| Formula | Symmetry | Case | Theory | Remark | Highest Γ-point phonon frequency [cm⁻¹] | experimental value |
|---|---|---|---|---|---|---|
| monoclinic Ba2MgO2Cl2 | C2/m, monoclinic | - | DFT (PBEsol) | without LO-TO splitting | 651 | - |
| orthorhombic SrLuAgSe3 | Cmcm, orthorhombic | - | DFT (PBEsol) | without LO-TO splitting | 187 | - |
| Sc5Nb2O12 | C2/m | - | DFT (PBEsol) | without LO-TO splitting | 774 | - |
| pyrochlore Sc2Si2O7 | Fd-3m, cubic | P = 8 GPa | PET-OMAD-S+D3(BJ) (machine-learned potential) | without LO-TO splitting | 903 | - |
| hexagonal YHBrI | P6_3mc, hexagonal | P = 2 GPa | DFT (LDA) | without LO-TO splitting | 1143 | - |
| trigonal CaCd7O8 | P3m1, trigonal | - | DFT (r2SCAN) | without LO-TO splitting | 478 | - |
| rhombohedral K3LuBr6 | R3, rhombohedral | - | SevenNet-l3i5 (machine-learned potential) | without LO-TO splitting | 157 | - |
| orthorhombic LuPb | Cmcm, orthorhombic | at the lattice parameters of ScPb | DFT (PBEsol) | without LO-TO splitting | 150 | - |
| tetragonal La4IrZn3 | P4/mmm, tetragonal | - | hybrid DFT (HSE06) | without LO-TO splitting | 153 | - |
| trigonal B3AlP2Sb2 | P3m1, trigonal | - | DFT (r2SCAN) | without LO-TO splitting | 691 | - |
| rock salt InP | Fm-3m, cubic | -0.75% uniaxial strain parallel to [111] | PET-OMat-S (machine-learned potential) | without LO-TO splitting | 135 | unstrained InP (zincblende, F-43m): highest zone-centre phonon 308.2 cm⁻¹ (4.2 K, quoted from earlier work) |
| cubic MgRh2In | Fm-3m, cubic | - | hybrid DFT (HSE06) | without LO-TO splitting | 285 | - |
| AgGaSn2 | P4/mmm | - | WC | without LO-TO splitting | 125 | - |
| AuAlS2 | R-3m | - | MACE-MPA-0 (machine-learned potential) | without LO-TO splitting | 417 | - |
| SrMgZn2Ge2 | P-3m1 | -2.4% biaxial strain in the (0001) plane | hybrid DFT (HSE06) | without LO-TO splitting | 250 | - |
| trigonal MoSiGe | P3_212, trigonal | - | MACE-MPA-0 (machine-learned potential) | without LO-TO splitting | 322 | - |
| orthorhombic Ag2ScF5 | Immm, orthorhombic | P = 1.5 GPa | DFT (r2SCAN) | without LO-TO splitting | 533 | - |
| cubic TiRuRhGe | F-43m, cubic | - | DFT (PBEsol) | without LO-TO splitting | 233 | - |
| Ge2S2SeTe | P3m1 | - | rVV10 | without LO-TO splitting | 340 | - |
| Ta4AlSi | I422 | - | DFT (PBEsol) | without LO-TO splitting | 467 | - |
| monoclinic Sr2CAs2ClBr | Cm, monoclinic | -1% uniaxial strain parallel to [010] | SevenNet-0+D3(BJ) (machine-learned potential) | doubtful: it relaxed to a cell whose proportions differ from the given one's by over 8%; without LO-TO splitting | 1058 | - |
| CaRu2Al3 | P4/mmm | - | DFT (r2SCAN) | without LO-TO splitting | 397 | - |
| tetragonal LaCo2BGe | I4mm, tetragonal | - | DFT (PBEsol) | without LO-TO splitting | 560 | - |
| trigonal SnSi5C6 | P3m1, trigonal | -1.6% (0001) biaxial strain | DFT (r2SCAN) | without LO-TO splitting | 960 | - |
| cubic PdIn | Pm-3m, cubic | - | optB88-vdW | without LO-TO splitting | 128 | - |
| trigonal Co2Zn2Ge | P-3m1, trigonal | -0.8% uniaxial strain parallel to [11-20] | DFT (PBEsol) | without LO-TO splitting | 302 | - |
| monoclinic ZrTiGe2Si2 | C2/m, monoclinic | - | DFT (PBEsol) | without LO-TO splitting | 294 | - |
| SrMg2Bi2 | P-3m1 | - | hybrid DFT (HSE06) | without LO-TO splitting | 231 | - |
| tetragonal Mg2ZnCdSe4 | I-4, tetragonal | - | vdW-DF-C09 | without LO-TO splitting | 310 | - |
| ZrP2O6F2 | P-3m1 | +3% biaxial strain in the (0001) plane, other dimensions held | SevenNet-0+D3(BJ) (machine-learned potential) | without LO-TO splitting | 1048 | - |
| B2 PdCu | Pm-3m, cubic | under biaxial strain of -1.5% in the (111) plane, other dimensions fixed | DFT (LDA) | without LO-TO splitting | 251 | - |
| Co3Ni2 | C2/m | - | PET-OMat-S (machine-learned potential) | without LO-TO splitting | 258 | - |